Simulation summary

| Compound | Symmetry | lab value | Theory | Shear modulus [GPa] | Tensile modulus [GPa] | Poisson ratio | Calculated density [g/cm3] | Bulk modulus (K) [GPa] | A^U |
|---|---|---|---|---|---|---|---|---|---|
| Al1 In1 Mn1 S4 | Imma, orthorhombic | - | r²SCAN | 37.5 | 98.0 | 0.31 | 3.79 | 83.8 | 0.49 |
| Ga4 Sc1 V2 | I4/mmm, tetragonal | - | r²SCAN | 82.7 | 198 | 0.20 | 6.45 | 109 | 0.33 |
| Co1 Hf2 Rh1 | P4/mmm, tetragonal | - | r²SCAN | 63.9 | 171 | 0.33 | 13 | 171 | 0.33 |
| SrCoZn3 | Pm-3m | - | r²SCAN | 28.5 | 74.5 | 0.31 | 5.72 | 64.8 | 4.7 |
| Al5 Rh1 Zr1 | P4/mmm, tetragonal | - | r²SCAN | 78.7 | 195 | 0.24 | 4.64 | 123 | 0.11 |
| CoMnTe2 | P-4m2 | - | r2SCAN+rVV10 | 16.2 | 38.5 | 0.19 | 6.04 | 20.0 | 0.43 |
| La2O3 (lanthanum oxide) | R-3c, rhombohedral | La2O3 (P-3m1): bulk modulus 102 GPa (powder, high-pressure X-ray diffraction); La2O3 (hexagonal, P-3m1): density 6.57 g/cm³ (theoretical density) | r²SCAN | 41.6 | 110 | 0.33 | 6.14 | 95.7 | 0.48 |
| Cr1 Fe4 Ti5 | P4/mmm, tetragonal | - | r²SCAN | 104 | 263 | 0.26 | 6.56 | 184 | 0.27 |
| RuSb2O6 | P42/mnm | - | r²SCAN | 86.1 | 225 | 0.30 | 6.98 | 189 | 2.5 |
| Sc2Ti3Ga4 | P21/c | - | r²SCAN | 60.1 | 151 | 0.26 | 5.28 | 104 | 0.25 |
| Ag1 In12 La4 | Im-3m, cubic | - | r²SCAN | 32.5 | 82.3 | 0.27 | 7.54 | 58.6 | 0.07 |
| alpha-niobium dioxide | - | shear modulus 97.7 GPa (tetragonal, 298 K, Hill average from single-crystal constants, ultrasonic pulse), Poisson's ratio 0.319 (tetragonal, 296 K, Hill average from single-crystal constants, ultrasonic pulse), density 5.9 g/cm³ (single crystal, 293 K), bulk modulus 230 GPa (distorted rutile (alpha), powder, equation of state from x-ray diffraction) | r²SCAN | 91.1 | 242 | 0.33 | 5.88 | 236 | 0.43 |
| Al1 Hf1 Zr2 | P4/mmm, tetragonal | - | r²SCAN | 62.0 | 156 | 0.25 | 7.78 | 106 | 0.63 |
| Ag5 F8 Sc1 | C2, monoclinic | - | r²SCAN | 7.6 | 21.9 | 0.44 | 5.98 | 56.3 | 3.0 |
| Au2GaAl3 | P-4m2 | - | r²SCAN | 37.4 | 101 | 0.35 | 8.30 | 115 | 0.53 |
| cubic CsPbCl3 | Pm-3m | shear modulus 5.67 GPa (cubic perovskite, 323 K, Hill average of single-crystal constants, pulse ultrasonic elastic constants), Poisson's ratio 0.373 (cubic perovskite, single crystal, 323 K, isotropic Hill average from single-crystal elastic constants, ultrasonic pulse), density 4.168 g/cm³ (cubic perovskite, 323 K, X-ray density), bulk modulus 20.5 GPa (cubic perovskite, 323 K, adiabatic, from single-crystal constants, pulse ultrasonic elastic constants) | r2SCAN+rVV10 | 11.0 | 29.1 | 0.32 | 4.16 | 26.6 | 4.0 |
| Y2Nb3Ge4 | Pnma | - | r²SCAN | 90.4 | 221 | 0.23 | 7.29 | 134 | 0.04 |
| SnGe | F-43m | - | r²SCAN | 36.3 | 89.1 | 0.23 | 5.52 | 54.5 | 0.41 |
| Al2 Au4 Sc3 | C2/m, monoclinic | - | r²SCAN | 43.5 | 115 | 0.32 | 9.72 | 98.3 | 0.67 |
| La4Bi3 | I-43d | - | r2SCAN+rVV10 | 29.1 | 73.8 | 0.27 | 8.19 | 53.6 | 0.46 |
| Ag4ZrSe4 | I-42m | - | r2SCAN+rVV10 | 11.2 | 31.2 | 0.39 | 6.06 | 48.7 | 1.7 |
| Ni1 Rh1 W2 | Pmm2, orthorhombic | - | r²SCAN | 124 | 328 | 0.32 | 15.8 | 297 | 0.66 |
| MgZn2-type YbOs2 | - | - | r²SCAN | 52.8 | 147 | 0.39 | 17.6 | 216 | 0.06 |
| Y3ZnGa3Ge2 | P-62m | - | r²SCAN | 41.4 | 106 | 0.28 | 6.34 | 81.5 | 0.30 |
| Ba1 Ca3 Zn2 | P4mm, tetragonal | - | r²SCAN | 14.4 | 35.6 | 0.24 | 3.25 | 22.7 | 0.22 |
| CaFeO3 (calcium ferrate(IV)) | P2_1/c, monoclinic | - | r2SCAN+U | 88.4 | 226 | 0.28 | 4.46 | 172 | 0.05 |
| Ca1 O8 Zn7 | P3m1, trigonal | - | r²SCAN | 35.6 | 98.2 | 0.38 | 5.24 | 136 | 0.04 |
| RuSi (ruthenium monosilicide) | P2_1/c, monoclinic | RuSi (cubic): density 8.246 g/cm³ | r²SCAN | 90.6 | 238 | 0.31 | 8.31 | 178 | 2.9 |
| Cu1 Pd9 Zr2 | P4/mmm, tetragonal | - | r²SCAN | 66.1 | 176 | 0.33 | 10.8 | 177 | 0.98 |
| Sm2MgIrO6 | P21/c | - | r²SCAN | 70.8 | 188 | 0.33 | 8.59 | 179 | 0.63 |
| Co1 Ni1 | P-3m1, trigonal | Co1 Ni1 (fcc, Fm-3m): shear modulus 69.6 GPa, Young's modulus 183.4 GPa (tensile test) | r²SCAN | 105 | 271 | 0.29 | 9.21 | 220 | 0.27 |
| B2 Ca2 Ge1 O7 | P-42_1m, tetragonal | - | r²SCAN | 83.9 | 211 | 0.26 | 3.76 | 143 | 0.13 |